PdLi₂SiO₄ (space group No. 129) by r2SCAN meta-GGA => formation enthalpy -2.07 eV atom⁻¹
WMgO₄ (space group No. 88) by r2SCAN meta-GGA => average volume per atom 10.9 A^3/atom; vs expt.: WMgO4 (P2/c): volume 11.00 Å³/atom (diffraction)
CdSb₂S₄ (space group No. 166) by r2SCAN+rVV10 (remark: without LO-TO splitting) => highest Γ-point phonon frequency 285 1/cm
LiSbP₂Se₆ (space group No. 7) by r2SCANh => calculated bandgap 1.99 eV
ZrAs (space group P63/mmc) by r2SCAN meta-GGA => minimum over directions of the r2SCAN phonon-limited resistivity ρ at 300 K 33.80 μΩ·cm, resistivity ratio of the least conductive to the most conductive direction at the r2SCAN level 1.69, phonon-limited resistivity at 77 K from the Ziman formula (r2SCAN) 7.56 μΩ·cm, phonon-limited (1/ρ)(dρ/dT) at T = 300 K from r2SCAN 0.358 % per K, Drude mean free time of electrons at 300 K from the r2SCAN functional 6.8 fs, Drude plasma frequency calculated with r2SCAN 3.93 eV
Ga₈ZnPt₃ (space group No. 221) by DFT (PBEsol) => mass density 9.61 g/cc, electronic DOS g(E_F) 0.39 per eV per atom
CdHf₃B₄ (space group No. 187) by r2SCAN meta-GGA => mass density 11.15 g/cc, decomposition energy (negative if stable) 23 meV per atom, cohesive energy 6.42 eV atom⁻¹, electronic DOS g(E_F) 0.22 per eV per atom
LiPo (space group No. 187) by r2SCAN+rVV10 => mass density 6.50 g/cc, cohesive energy 2.67 eV atom⁻¹, electronic DOS g(E_F) 0.364 per eV per atom
V₂O₅ (space group No. 57) by r2SCAN+rVV10 => magnetization M 0.00 μB per atom
TiTl₂F₆ (space group No. 164), gap: HSE06, wavelength: 225, thickness: 500 by an independent-particle absorption spectrum (r2SCAN+rVV10, shifted to HSE06's gap) => constringence 33.3
baddeleyite-type NbON (space group P21/c) by r2SCAN meta-GGA (remark: without LO-TO splitting) => highest Γ-point phonon frequency 809 1/cm
TiHg₃GeF₁₀ (space group No. 4) by r2SCAN with independent particles and HSE06's gap => ion-clamped dielectric constant within the independent-particle approximation (IPA) 3.43, constringence 10.0, difference in optical absorption threshold between polarizations 0.42 eV, absorption coefficient at 589 nm 0.00 per μm
SrMg2Ag2 (space group I4/mmm) by r2SCAN meta-GGA => average volume per atom 24.9 A^3/atom
Sn₂GaNb₅ (space group No. 140) by r2SCAN meta-GGA => formation enthalpy -0.31 eV atom⁻¹
GaCaAsF (space group No. 166) by r2SCAN meta-GGA (remark: with a line 87% as strong at 220 cm⁻¹) => strongest IR peak wavenumber 310 1/cm
rock-salt BaSe (space group No. 225) by r2SCAN+rVV10 => formation enthalpy -2.40 eV atom⁻¹; vs expt.: formation enthalpy -89 kcal/mol (298.15 K)
Ag₂KPS₄ (space group No. 121) by r2SCAN meta-GGA => calculated bandgap 1.60 eV; vs expt.: optical gap 2.92 eV (at an unstated temperature, from a Tauc plot)
Bi₂LuO₄Br (space group No. 123) by r2SCAN+rVV10 => formation enthalpy -2.21 eV atom⁻¹
ThLa (space group No. 227) by r2SCAN+rVV10 => mass density 9.36 g/cc, decomposition energy (negative if stable) 44 meV per atom, cohesive energy 5.25 eV atom⁻¹, electronic DOS g(E_F) 1.32 per eV per atom
alpha-TiNBr by rev-vdW-DF2 => interlayer slip barrier per unit area 3.40 meV/Å², interlayer slip barrier (harder-to-shear interface if there are two) 3.40 meV/Å²
Rh₂SrB₂ (space group No. 139) by r2SCAN meta-GGA => average volume per atom 16.0 A^3/atom; vs expt.: Rh2SrB2 (Fddd): volume 15.02 Å³/atom (diffraction)
Ti₃Sb (space group No. 223) by DFT (PBEsol) => average volume per atom 17.1 A^3/atom; vs expt.: volume 17.76 Å³/atom (diffraction)
SnCuIrRh (space group No. 216), element: Sn by r2SCAN, harmonic => r2SCAN frequency of the lowest optical mode at Γ (negative values denote imaginary frequencies) 147 1/cm, highest q = 0 phonon frequency from the analytic part of the r2SCAN dynamical matrix 205 1/cm, DFT (r2SCAN) frequency of the lowest-lying period-doubling lattice mode (imaginary taken as negative) 67 1/cm, largest imaginary phonon frequency (r2SCAN, given as negative, 0 if none) 0 1/cm, maximum phonon energy ħω_max (r²SCAN) 231 1/cm, r²SCAN mean phonon frequency 150 1/cm
TaBa₂SbO₆ (space group No. 146) by a calculation of effective masses (r2SCAN on HSE06's structure, without spin-orbit coupling) => average hole effective mass (r2SCAN) 0.91 mₑ, electron effective mass for density of states calculations 1.26 mₑ, minimum directional electron effective mass 0.99 mₑ, electron effective mass in the heaviest direction 1.59 mₑ, interband spacing to the next-higher band at the electron band edge 0.32 eV, m*_DOS,h 0.91 mₑ